Formula, Space group, System, Method, Result, measured
Ga6InP3As4, R3m, biaxially strained by +3% in the (0001) plane, r²SCAN, lattice constant a 4.107 Å; lattice parameter c 67.57 Å; density 4.673 g/cm³; average nearest-neighbor distance ⟨dNN⟩ 2.424 Å; shortest P–neighbor distance in the first coordination shell 2.354 Å; longest P–neighbour distance in the first coordination sphere 2.532 Å, -
Al6BAs7, R3m, biaxially strained by +1.5% in the (0001) plane, HSE06, lattice constant a 3.989 Å; lattice parameter c 67.32 Å; density 3.744 g/cm³; average nearest-neighbor distance ⟨dNN⟩ 2.391 Å; shortest Al–neighbor distance in the first coordination shell 2.447 Å; longest Al–neighbour distance in the first coordination sphere 2.464 Å, -
orthorhombic perovskite VCaO3, -, at a pressure of 8 GPa, r²SCAN, lattice constant a 5.290 Å; unit-cell edge length b 7.435 Å; lattice parameter c 5.251 Å; density 4.470 g/cm³; average nearest-neighbor distance ⟨dNN⟩ 1.982 Å; shortest Ca–neighbor distance in the first coordination shell 2.330 Å, "VCaO3 (Pnma): b = 7.521 Å (on the paper's own axes); VCaO3 (perovskite type, Pnma) at ambient pressure: density 4.291 g/cm³ (X-ray cell volume)"
ordered ZrIrAl1.5Ga0.5, Cm, biaxially strained by +1% in the (010) plane, r²SCAN, lattice constant a 9.816 Å; unit-cell edge length b 4.138 Å; lattice parameter c 6.727 Å; density 8.721 g/cm³; average nearest-neighbor distance ⟨dNN⟩ 2.589 Å; shortest Ga–neighbor distance in the first coordination shell 2.563 Å, -
ordered CsBa0.5Sr0.5TeF, P4mm, at a pressure of 6 GPa, HSE06, lattice constant a 4.674 Å; lattice parameter c 10.32 Å; density 5.773 g/cm³; average nearest-neighbor distance ⟨dNN⟩ 2.967 Å; shortest Ba–neighbor distance in the first coordination shell 2.622 Å; longest Ba–neighbour distance in the first coordination sphere 2.622 Å, -
PtCo2SiGe, Amm2, at a pressure of 6 GPa, PBEsol, lattice constant a 5.068 Å; unit-cell edge length b 3.403 Å; lattice parameter c 7.767 Å; density 10.26 g/cm³; average nearest-neighbor distance ⟨dNN⟩ 2.344 Å, -
magnesium tin oxide (Mg6SnO8), Fm-3m, -, r²SCAN, lattice constant a 8.523 Å; density 4.212 g/cm³; average nearest-neighbor distance ⟨dNN⟩ 2.090 Å, -
ordered WSTe0.75Se0.25, Cm, uniaxially strained by -2.4% along [010], r²SCAN+D3(BJ), lattice constant a 27.18 Å; unit-cell edge length b 3.229 Å; lattice parameter c 5.752 Å; density 8.921 g/cm³; average nearest-neighbor distance ⟨dNN⟩ 2.511 Å; shortest W–neighbor distance in the first coordination shell 2.422 Å, -
tetragonal perovskite SnSrO3, -, at a pressure of 6 GPa, HSE06, lattice constant a 5.602 Å; lattice parameter c 8.142 Å; density 6.611 g/cm³; average nearest-neighbor distance ⟨dNN⟩ 2.135 Å; shortest Sr–neighbor distance in the first coordination shell 2.560 Å; longest Sr–neighbour distance in the first coordination sphere 2.801 Å, "SnSrO3 (orthorhombic, Pnma) at ambient pressure: density 6.56 g/cm³ (powder, X-ray density)"
FeCo15Ni4 intermetallic, P4/mmm, at a pressure of 5 GPa, r²SCAN, lattice constant a 3.479 Å; lattice parameter c 17.38 Å; density 9.274 g/cm³; average nearest-neighbor distance ⟨dNN⟩ 2.446 Å; shortest Fe–neighbor distance in the first coordination shell 2.460 Å; longest Fe–neighbour distance in the first coordination sphere 2.494 Å, -
C26H8F4N4S2, P21/c, at a pressure of 1.5 GPa, HSE06+D3, lattice constant a 7.725 Å; unit-cell edge length b 6.770 Å; lattice parameter c 18.43 Å; density 1.802 g/cm³; average nearest-neighbor distance ⟨dNN⟩ 1.237 Å; shortest N–neighbor distance in the first coordination shell 1.155 Å, "C26H8F4N4S2 (P21/c): a = 7.963, b = 7.062, c = 19.111 Å (on the paper's own axes)"
C6H28N6S6Sn2, P-1, -, PBEsol, lattice constant a 8.864 Å; unit-cell edge length b 10.63 Å; lattice parameter c 12.10 Å; density 1.942 g/cm³; average nearest-neighbor distance ⟨dNN⟩ 1.279 Å, -
ordered Zn2Sn0.5Ge0.5O4, C2/m, -, HSE06, lattice constant a 10.51 Å; unit-cell edge length b 5.953 Å; lattice parameter c 6.073 Å; density 6.200 g/cm³; average nearest-neighbor distance ⟨dNN⟩ 1.955 Å; angle between the a and c axes of the conventional cell 125.0 deg, -
Fe2Pt2PdNi2 intermetallic, C2/m, uniaxially strained by +0.5% along [001], PBEsol, lattice constant a 8.180 Å; unit-cell edge length b 3.726 Å; lattice parameter c 5.940 Å; density 13.48 g/cm³; average nearest-neighbor distance ⟨dNN⟩ 2.554 Å; shortest Pd–neighbor distance in the first coordination shell 2.598 Å, -
In4GeS3, I4/mmm, -, r²SCAN, lattice constant a 5.622 Å; lattice parameter c 11.20 Å; density 5.891 g/cm³; average nearest-neighbor distance ⟨dNN⟩ 2.792 Å; shortest S–neighbor distance in the first coordination shell 2.801 Å; longest S–neighbour distance in the first coordination sphere 2.828 Å, -
U4Ir4TlIn intermetallic, P4/m, biaxially strained by +1.5% in the (001) plane, PBEsol, lattice constant a 7.766 Å; lattice parameter c 3.367 Å; density 16.68 g/cm³; average nearest-neighbor distance ⟨dNN⟩ 2.820 Å; shortest In–neighbor distance in the first coordination shell 2.999 Å; longest In–neighbour distance in the first coordination sphere 3.367 Å, -